First-principles data

A sheet of Cu2MnBr6 (+3% biaxial strain in its plane) was studied in DFT (PBE), where its largest local magnetic moment (spin contribution) equals 3.397 Bohr magnetons, its strain energy per atom equals 3.800 meV atom⁻¹ and its mean in-plane 2D stress (positive = tensile) equals 0.475 N/m.
Within RPBE+D3, BeCe2As2Te in P-6m2 (at 1.5 GPa) is found to have a largest local magnetic moment (spin contribution) of 0.902 Bohr magnetons.
Within DFT (PBE), tetragonal TaVO$_4$ in P$\bar{4}$m2 is found to have a largest local magnetic moment (spin contribution) of 1.518 Bohr magnetons.
Fe2Cu5Al in Pbam was studied in DFT (PBE), where its largest local magnetic moment (spin contribution) equals 2.380 Bohr magnetons.
Within DFT (PBEsol), Cs6NiCdO2 in P-6m2 (-0.5% biaxial strain in the (10-10) plane) is found to have a largest local magnetic moment (spin contribution) of 1.047 Bohr magnetons.
orthorhombic Ag$_2$NiPd in Pmmm (spins ferromagnetic) was studied in DFT (PBE), where its largest local magnetic moment (spin contribution) equals 0.486 Bohr magnetons.
Within DFT (PBEsol), rhombohedral Fe$_3$InO$_6$ in R3 (+3% biaxial strain in the (0001) plane, other dimensions held) is found to have a largest local magnetic moment (spin contribution) of 3.811 Bohr magnetons and a direction-averaged in-plane stress σ$_{ip}$ (positive for tension) of 12.21 GPa.
As measured, GaV4S8 (R3m) has an ordered moment of 0.3 μB (for V, the larger of two sites' moments, at 1.5 K, by neutron diffraction, on a powder). Within DFT (PBE), lacunar spinel GaV$_4$S$_8$ in F$\bar{4}$3m (+2.4% uniaxial strain along [001]) is found to have a largest local magnetic moment (spin contribution) of 1.211 Bohr magnetons, a strain energy per atom of 2.971 meV atom⁻¹ and a uniaxial normal stress (compression negative) of 2.278 GPa.
Within PBE+U, Mn5ZnO8 in F-43m is found to have a largest local magnetic moment (spin contribution) of 4.530 Bohr magnetons.
Within r²SCAN+rVV10, trigonal Ge$_2$V$_2$Te$_5$ in P$\bar{3}$m1 (P-3m1 order with 29% unlike pairs) is found to have a largest local magnetic moment (spin contribution) of 2.250 Bohr magnetons.
hexagonal GeMnFe$_3$O$_7$ in P6$_3$ was studied in DFT (r2SCAN), where its largest local magnetic moment (spin contribution) equals 3.660 Bohr magnetons.
Within DFT (PBE), orthorhombic NiCrSi in Pnma is found to have a largest local magnetic moment (spin contribution) of 2.250 Bohr magnetons.